ordered PbS0.25Se0.75 (R-3m), +1% [11-20] uniaxial strain / SevenNet-0 (machine-learned potential) / volume per atom 29.4 Å³/atom
Ruddlesden-Popper Sr2TiO4 (I4/mmm) / DFT (PBE) / theoretical E_gap 1.99 eV [expt.: optical gap 3.46 eV (from a Tauc plot for an indirect gap, at an unstated temperature, by diffuse reflectance, on a powder)]
SrPbH4 (P4/nmm) / LAK / theoretical E_gap 1.30 eV
In5GaSe6, two-dimensional crystal, in-plane εxx = εyy = +1% / DFT (PBEsol) (remark: doubtful) / electron affinity (EA) 4.41 eV
bcc V / DFT (PBE) / bulk modulus B0 180 GPa [expt.: bulk modulus 158 GPa]
CsCl-type AuZn, (001) in-plane biaxial strain of -3.6% / DFT (PBEsol) (remark: doubtful) / energy difference ΔE with respect to the unstrained lattice 4.658 meV per atom
ZrSnS2Se2 (P2/m), (100) in-plane biaxial strain of -1.5% / PBE+D3(BJ) / D(E) averaged from about 0.2 eV below to about 0.2 eV above EF 0.176 states/eV per atom / energy difference ΔE with respect to the unstrained lattice 4.032 meV per atom / average of the two in-plane principal stresses (tension taken as positive) -1.796 GPa
PdNiGe2 (Pmc21) / r2SCAN meta-GGA / volume per atom 14.7 Å³/atom
In3P2As (I-4m2) / GFN1-xTB (tight binding) / volume per atom 27.0 Å³/atom
Ti3VO8 (C2/m), +3% [010] uniaxial strain / r2SCAN meta-GGA / magnetic moment per atom 0.08 μB per atom
In4NPAs2 (R3m) / r2SCAN meta-GGA / ΔHf -0.14 eV atom⁻¹
Ba2ScTaO6 (Amm2) / MACE-MPA-0 (machine-learned potential) / volume per atom 14.6 Å³/atom
AlCu (P-6m2), -2% [1-100] uniaxial strain / MACE-MPA-0 (machine-learned potential) / energy difference ΔE with respect to the unstrained lattice 2.176 meV per atom / uniaxial tensile stress (negative in compression) -2.620 GPa
ordered In0.75Ga0.25P (I422), P = 0.5 GPa / r2SCAN meta-GGA / volume per atom 20.1 Å³/atom
Pb2SnHfO6 (P4mm) / DFT (PBE) / me* 0.36 m_e
Pt3Ni5Si4 (P3m1) / PET-OMat-S (machine-learned potential) / elastic constant C44 58.11 GPa / ν (Hill average) 0.354 / longitudinal sound velocity vl (polycrystalline) 4.609 km s⁻¹ / transverse wave speed cT in a polycrystalline solid 2.193 km s⁻¹ / Debye characteristic temperature from elastic data 314.2 K